DFT results

Task: estimate the HSE result for NbWAl₂Rh₂ [Imm2].
Answer: volume 14.6 Å³/atom

Q: What does GGA-PBEsol give for TaNb6WC4 [P3m1] (-0.5% biaxial strain in the (0001) plane)?
A: The volume is 13.5 Å³/atom.

Q: What does r²SCAN give for PbZn4S5 [I-4m2]?
A: The volume is 22.1 Å³/atom.

Task: estimate the GGA-PBEsol result for ZnPtF6 [P-31c].
Answer: volume 12.2 Å³/atom
As measured, ZnPtF6 (R-3) has a volume of 12.37 Å³/atom (diffraction).

Q: What does HSE06+D3 give for CO₂ (carbon dioxide) [Pnma] (remark: doubtful: two programs disagree under rVV10)?
A: The volume is 15.3 Å³/atom.
In experiments on CO2 (Pa-3), the volume is 14.82 Å³/atom (150 K, diffraction).

Q: What does MACE-MPA-0 (machine-learned potential) give for LiRuO₃ [R3c]?
A: The volume is 10.0 Å³/atom.

Q: What does MS-B86bl give for Y₃PdZn₂Al₃ [P6̄2m]?
A: The volume is 20.3 Å³/atom.

Task: estimate the r²SCAN result for HfTi₂Cr₂N₅ [R3m] (+1.6% biaxial strain in the (0001) plane).
Answer: volume 10.0 Å³/atom

Q: What does r²SCAN give for wadsleyite-type zinc silicate?
A: The volume is 9.9 Å³/atom.
When it is measured, the volume is 9.90 Å³/atom (diffraction).

Task: estimate the HSE03 result for NiAg2Cu2Al5 [Cm].
Answer: volume 15.1 Å³/atom

Task: estimate the PET-OMat-S (machine-learned potential) result for Hf₂Pt₂GaBi [Cm].
Answer: volume 21.5 Å³/atom

Task: estimate the WC result for LaZn₃Al [I4mm].
Answer: volume 19.0 Å³/atom

Q: What does GGA-PBEsol give for ZrPtGe₂ [P4/nmm]?
A: The volume is 17.0 Å³/atom.

Task: estimate the r²SCAN result for Pt₅Cu [P6̄2m].
Answer: volume 14.9 Å³/atom

Task: estimate the DFT-LDA result for BaMoO4 [I41/a] (at 16 GPa).
Answer: volume 13.4 Å³/atom

Q: What does MACE-MPA-0 (machine-learned potential) give for MgFe₂Pd₉ [P4/mmm]?
A: The volume is 15.1 Å³/atom.

Task: estimate the Stillinger-Weber (force field) result for Hg₅ZnSe₅Te [P3].
Answer: volume 28.0 Å³/atom

Task: estimate the r²SCAN result for WNbPt2 [Cmmm].
Answer: volume 15.7 Å³/atom

Q: What does GGA-PBEsol give for CoVO₄ [Cmmm] (-1% biaxial strain in the (100) plane)?
A: The volume is 8.8 Å³/atom.

Task: estimate the GGA-PBEsol result for Ba₄PtP [P2/m].
Answer: volume 45.5 Å³/atom

Task: estimate the PET-OMat-S (machine-learned potential) result for SnGeSSe [Pmmn].
Answer: volume 24.8 Å³/atom

Q: What does SevenNet-l3i5 (machine-learned potential) give for Ti₆IrNi [Pm3̄]?
A: The volume is 15.5 Å³/atom.

Q: What does r²SCAN give for MnCo₂PtNi₄ [P4/mmm]?
A: The volume is 11.7 Å³/atom.

Task: estimate the GGA-PBEsol result for Hf₂Mn₃Ir [R3̄m] (spins parallel).
Answer: volume 14.2 Å³/atom